Calculated properties

Calculations on BeCdO2 (P3m1) with SevenNet-0 (machine-learned potential) yield an average volume per atom of 11.4 Å³ per atom.

Calculations on Ti₃C₂Si (P6₃/mmc, No. 194) with DFT-PBE yield an average volume per atom of 12.1 Å³ per atom. Experimentally, it has a volume of 11.96 Å³/atom (diffraction).

With optB86b-vdW, we obtain for Sc₃Al₂N₅ (scandium aluminum nitride) (I4/mmm, No. 139) an average volume per atom of 10.3 Å³ per atom.

Calculations on Sn2GeSiO8 (P2/m) with r2SCAN+D3(BJ) yield an average volume per atom of 10.2 Å³ per atom.

Calculations on CaSc₂TiO₆ (calcium scandium titanium oxide) (Imm2, No. 44) with DFT-PBEsol yield an average volume per atom of 12.0 Å³ per atom.

Calculations on WAl (Cmme) with PET-OMat-S (machine-learned potential) yield an average volume per atom of 15.9 Å³ per atom.

With DFT-PBEsol, we obtain for AlBNP (P3m1, No. 156) an average volume per atom of 11.4 Å³ per atom.

With PET-OMat-S+D3(BJ) (machine-learned potential), we obtain for Cu₂CdSnO₄ (copper cadmium tin oxide) (P3̄m1, No. 164) an average volume per atom of 12.9 Å³ per atom.

With rev-vdW-DF2, we obtain for SnGeSb₄Te₈ (C2/m, No. 12) (-1% (100) biaxial strain) an average volume per atom of 31.6 Å³ per atom.

Calculations on BaHfGe₂Cl (Cc, No. 9) (-2.4% [100] uniaxial strain) with DFT-r2SCAN yield an average volume per atom of 26.2 Å³ per atom.

With AM05, we obtain for SiGe₅P₈ (Pm, No. 6) (at 3 GPa) an average volume per atom of 21.1 Å³ per atom.

Calculations on HfMoN₂ (hafnium molybdenum nitride) (P3̄m1, No. 164) with DFT-PBEsol yield an average volume per atom of 10.7 Å³ per atom.